YAuZn4 (Cmcm) by r2SCAN -> volume 18 Å³/atom
Ag2HgSCl2 (Cmc21, orthorhombic) by r2SCAN+rVV10 -> volume 23 Å³/atom
LaYNb (P4/nmm, tetragonal) by r2SCAN -> volume 29 Å³/atom
ScHf4Zr3 (Pmm2) by r2SCAN -> volume 23 Å³/atom
BaCuFeCmO5 (P4mm, tetragonal) by r2SCAN+U -> volume 13 Å³/atom
C9H12N2O2S (P21) by r2SCAN+rVV10 -> volume 9 Å³/atom
SrVRuAs2 (I-4m2, tetragonal) by r2SCAN -> volume 20 Å³/atom
Mg2Sn9O13 (C2/m, monoclinic) by r2SCAN -> volume 15 Å³/atom
NiSe2 (P-3m1, trigonal) by r2SCAN+rVV10 -> volume 18 Å³/atom; vs measured: NiSe2 (Pa-3): volume 17.65 Å³/atom (diffraction)
Ba2Cu2NiF12 (P-1, triclinic) by r2SCAN+U -> volume 13 Å³/atom
EuGe(BO3)2 (R-3, rhombohedral) by r2SCAN -> volume 11 Å³/atom
NbMn2Ni9 (P4/mmm) by r2SCAN -> volume 12 Å³/atom
CaAuSi (C2/m, monoclinic) by r2SCAN -> volume 20 Å³/atom
La2NiPd4Ga3 (P-4m2, tetragonal) by r2SCAN -> volume 19 Å³/atom
SrPt2S3 (P41212, tetragonal) by r2SCAN -> volume 23 Å³/atom
Sb5(PO4)6 (P1) by r2SCAN -> volume 15 Å³/atom